Calculated properties

At the r2SCAN level, trigonal Cd₃Be₃Se₄Te₂ in No. 156 (remark: without LO-TO splitting) shows a top optical phonon of 544 cm-1.

According to r2SCAN, MgAgSe2O6 in C2/m (+2.4% uniaxial strain along [100], other dimensions held) (remark: without LO-TO splitting) has a top optical phonon of 919 cm-1.

According to PBEsol, orthorhombic CdSbP in No. 24 (remark: without LO-TO splitting) has a top optical phonon of 334 cm-1.

According to r²SCAN+D3(BJ), orthorhombic Li₂SiS₃ in No. 36 (at 6 GPa) (remark: without LO-TO splitting) has a top optical phonon of 633 cm-1.

At the EAM (force field) level, cubic ZrNiCuAl in No. 216 (+1.5% biaxial strain in the (001) plane) (remark: without LO-TO splitting) shows a top optical phonon of 256 cm-1.

At the LDA level, trigonal Cu₂ZrBi₂ in No. 164 (remark: without LO-TO splitting) shows a top optical phonon of 211 cm-1.

At the PBEsol level, β-PbO2 in P42/mnm (+1.5% uniaxial strain along [100]) (remark: without LO-TO splitting) shows a top optical phonon of 611 cm-1. In experiments on unstrained PbO2 (P42/mnm), the highest zone-centre phonon is 653 cm⁻¹ (Raman).

According to vdW-DF-cx, rhombohedral RbBrCl₂ in No. 166 (remark: without LO-TO splitting) has a top optical phonon of 262 cm-1.

At the PET-MAD-S 1.6+D3(BJ) (machine-learned potential) level, tetragonal RbLiCdTe₂ in No. 119 (remark: without LO-TO splitting) shows a top optical phonon of 270 cm-1.

According to HSE06, delta′-NbN in No. 194 (+1.5% uniaxial strain along [1-100]) (remark: without LO-TO splitting) has a top optical phonon of 688 cm-1.

According to HSE06, trigonal Al₄NP₂Sb in No. 156 (on the lattice of Ga4NP2Sb) (remark: without LO-TO splitting) has a top optical phonon of 717 cm-1.

According to r2SCAN, Ba3Sr3S2Se4 in C2 (remark: without LO-TO splitting) has a top optical phonon of 200 cm-1.

According to MACE-MPA-0 (machine-learned potential), orthorhombic ordered Ba₀.₅Ca₀.₅IrGe₃ in No. 38 (remark: without LO-TO splitting) has a top optical phonon of 233 cm-1.

At the SevenNet-0 (machine-learned potential) level, tetragonal TaZn₃ in No. 123 (remark: doubtful: it relaxed to a cell whose proportions differ from the given one's by over 8%; without LO-TO splitting) shows a top optical phonon of 206 cm-1.

According to PBEsol, monoclinic Nb₆W in No. 12 (remark: without LO-TO splitting) has a top optical phonon of 223 cm-1.

At the PET-MAD-S 1.6 (machine-learned potential) level, Ta3Nb5Pt2 in Amm2 (+2.4% shear strain between [010] and [100]) (remark: without LO-TO splitting) shows a top optical phonon of 227 cm-1.